| crystal | space group | case | functional | remark | result | experimental value |
|---|---|---|---|---|---|---|
| CsKNbVN₄ | F-43m | 1:1 superlattice | HSE | - | ΔHf -0.84 eV/atom | - |
| Sr₂Sb₂O₄BrCl | Pm | 1:1 superlattice | MACE-MPA-0 (machine-learned potential) | - | elastic Debye temperature θD 242.1 K | - |
| Zr₂CuAsP | P3m1 | 4:4 superlattice | AM05 | doubtful: it includes the strain energy of another functional's geometry | ΔHf -0.98 eV/atom | - |
| RuSn₂ | I4/mcm | - | r²SCAN | - | lattice parameter along the a axis 6.388 Å; c 5.771 Å; density ρ 9.548 g/cm3; average nearest-neighbor distance ⟨dNN⟩ 2.792 Å; average distance d_avg from Sn to the 15 nearest atoms 3.230 Å | a = 6.389, c = 5.693 Å (diffraction) |